Simulation summary

| compound | symmetry | case | method | remark | result | experiment |
|---|---|---|---|---|---|---|
| Ba2LaTaO6 | R-3 | In substituting for Ta, 1 in 4 | hybrid DFT (HSE06) | - | calculated widest band gap in the vicinity of the Fermi level 4.656 eV; calculated electronic gap between occupied and empty levels 0.000 eV | - |
| NbMoS₃Se | - | freestanding sheet | r2SCAN+SOC | - | calculated widest band gap in the vicinity of the Fermi level 1.121 eV; calculated electronic gap between occupied and empty levels 0.000 eV | - |
| fluorite-type BaF₂ | - | Baᵢ×, periodic cell with 24 atoms | DFT-PBEsol | - | calculated widest band gap in the vicinity of the Fermi level 5.875 eV; calculated electronic gap between occupied and empty levels 0.497 eV | undoped BaF2 (Fm-3m): band gap 10.6 eV (probably a direct gap, at 298 K, by two-photon absorption) |
| Ge2Si | P1 | - | hybrid DFT (HSE06) | - | calculated widest band gap in the vicinity of the Fermi level 0.813 eV; calculated electronic gap between occupied and empty levels 0.813 eV | - |
| magnesium cadmium telluride MgCd₃Te₄ | I4̄2m | V_Mg×, periodic cell with 40 atoms | DFT-PBEsol | - | calculated widest band gap in the vicinity of the Fermi level 1.032 eV; calculated electronic gap between occupied and empty levels 0.000 eV | - |
| 4H-SnS₂ | - | - | HISS | - | calculated widest band gap in the vicinity of the Fermi level 2.555 eV; calculated electronic gap between occupied and empty levels 2.555 eV | band gap 2.22 eV (4-layer polytype, optical absorption) |
| TlBC₄N₄ | C2/c | Si_C, 1 of 16 replaced | DFT-PBEsol | doubtful: it relaxed to a cell whose proportions differ from the given one's by over 8% | calculated widest band gap in the vicinity of the Fermi level 1.936 eV; calculated electronic gap between occupied and empty levels 1.936 eV | - |
| In3Ga2AlN6 | P2 | neutral N vacancy (next to 2 Ga and 2 In), 24-atom cell | DD-PBE0 | doubtful | calculated widest band gap in the vicinity of the Fermi level 1.621 eV; total spin moment per cell 0.250 μ_B; maximum local spin moment 0.019 μ_B | - |
| Zr₆CI₁₂ | R3̄ | - | DFT-PBEsol | - | calculated widest band gap in the vicinity of the Fermi level 0.941 eV; calculated electronic gap between occupied and empty levels 0.284 eV | - |
| Na2AgTlF6 | R3 | neutral Na vacancy (site 2 of 2), 30-atom cell | DFT (r2SCAN) | - | calculated widest band gap in the vicinity of the Fermi level 1.841 eV; calculated electronic gap between occupied and empty levels 0.000 eV | - |
| tetragonal AgGaS₂ | - | - | hybrid DFT (HSE06) | - | calculated widest band gap in the vicinity of the Fermi level 2.230 eV; calculated electronic gap between occupied and empty levels 2.230 eV | band gap 2.7 eV (77 K, photoluminescence excitation) |
| In6GaPAs6 | R3m | - | hybrid DFT (HSE06) | - | calculated widest band gap in the vicinity of the Fermi level 0.331 eV; calculated electronic gap between occupied and empty levels 0.331 eV | - |
| barium hafnium iron oxide Ba₃HfFe₂O₉ | P3̄m1 | - | SOGGA11-X | doubtful | calculated widest band gap in the vicinity of the Fermi level 0.933 eV; calculated electronic gap between occupied and empty levels 0.933 eV | - |
| lanthanum zirconium titanium oxide La₂ZrTiO₇ | Imma | La_Ti×, periodic cell with 44 atoms | hybrid DFT (HSE06) | - | calculated widest band gap in the vicinity of the Fermi level 3.829 eV; calculated electronic gap between occupied and empty levels 0.657 eV; total spin moment per cell 1 μ_B; maximum local spin moment 0.366 μ_B | - |
| skippenite (Bi2Se2Te) | R-3m | - | HSE06+D3(BJ) | - | calculated widest band gap in the vicinity of the Fermi level 1.144 eV; calculated electronic gap between occupied and empty levels 1.144 eV | Bi2Se2Te (alloy, R-3m): band gap 0.25 eV (ARPES at 10-80 K) |
| cesium thallium rhodium chloride Cs₂TlRhCl₆ | Fm3̄m | Br_Cl, 1 of 24 replaced | hybrid DFT (HSE06) | - | calculated widest band gap in the vicinity of the Fermi level 3.194 eV; calculated electronic gap between occupied and empty levels 3.194 eV | - |
| KVCl6 | F-43m | neutral Cl vacancy, 32-atom cell | DFT (r2SCAN) | - | calculated widest band gap in the vicinity of the Fermi level 0.603 eV; calculated electronic gap between occupied and empty levels 0.000 eV | - |
| ScVP₂O₈ | C2/m | Vac_O× (site 3 of 3), periodic cell with 36 atoms | PBEsol0 | - | calculated widest band gap in the vicinity of the Fermi level 3.784 eV; calculated electronic gap between occupied and empty levels 3.784 eV; total spin moment per cell 6 μ_B; maximum local spin moment 1.629 μ_B | - |
| wurtzite ZnO | P63mc | Rh substituting for Zn, 1 in 18 | DSH | - | calculated widest band gap in the vicinity of the Fermi level 2.503 eV; calculated electronic gap between occupied and empty levels 2.503 eV; total spin moment per cell 3 μ_B; maximum local spin moment 2.348 μ_B | undoped ZnO (P63mc): band gap 3.3 eV (298 K) |
| Bi2OS2 | P4/nmm | - | N12-SX | - | calculated widest band gap in the vicinity of the Fermi level 1.454 eV; calculated electronic gap between occupied and empty levels 1.454 eV | optical gap 0.99 eV (from a Tauc plot that assumes a direct transition, at an unstated temperature, by diffuse reflectance, on a powder) |
| ReSSe | I-4m2 | N substituting for S, 1 in 8 | AK13 | - | calculated widest band gap in the vicinity of the Fermi level 0.795 eV; calculated electronic gap between occupied and empty levels 0.000 eV | undoped ReSSe (alloy, P-1): optical gap 1.39 eV (exciton peak in optical absorption) |
| francium platinum chloride Fr₂PtCl₆ | Fm3̄m | Br_Cl, 1 of 24 replaced | DFT (r2SCAN) | - | calculated widest band gap in the vicinity of the Fermi level 2.192 eV; calculated electronic gap between occupied and empty levels 2.192 eV | - |
| barium lanthanum aluminum sulfide BaLaAlS₄ | P2₁/m | Gd_La, 1 of 4 replaced | DFT-PBEsol | - | calculated widest band gap in the vicinity of the Fermi level 1.282 eV; calculated electronic gap between occupied and empty levels 1.282 eV | - |
| Hf3TiO8 | Pm | La substituting for Hf (site 3 of 3), 1 in 12 | PBE0 | doubtful | calculated widest band gap in the vicinity of the Fermi level 2.802 eV | - |